Computed values

* orthorhombic Ga3AlN2As2 [Cmm2, No. 35]: r2SCAN (remark: doubtful: it includes the strain energy of another functional's geometry) formation energy -0.35 eV/atom
* Nb2As3P [Cm], (010) surface, 5.0 Å film: optB86b-vdW work function 4.52 eV
* hexagonal IrCuAl2 [P6_3mc, No. 186]: PBE computed band gap 0.00 eV
* β-Si3N4: PBE (remark: doubtful: it includes the strain energy of another functional's geometry) formation energy -1.09 eV/atom; vs measured: formation enthalpy -828 kJ/mol (powder, 298.15 K, fluorine combustion calorimetry)
* tetragonal CaLaAlO4 [I4mm, No. 107], neutral missing Ca atom, 35-atom supercell, elemental reference states: PBE+D3 (remark: doubtful: it includes the strain energy of another functional's geometry) formation energy 8.48 eV
* w-AlN, Al-site In, 1 out of 18: PBEsol substitution energy 3.50 eV
* orthorhombic HfGeO4(010) [Cmmm, No. 65], film 13.4 angstroms in thickness: HSE06@PBE electron affinity 5.67 eV
* Ni6InAs [P4/mmm], neutral Ni vacancy (next to 4 As and 8 Ni), 32-atom cell, from the pure elements: PBE formation energy 0.62 eV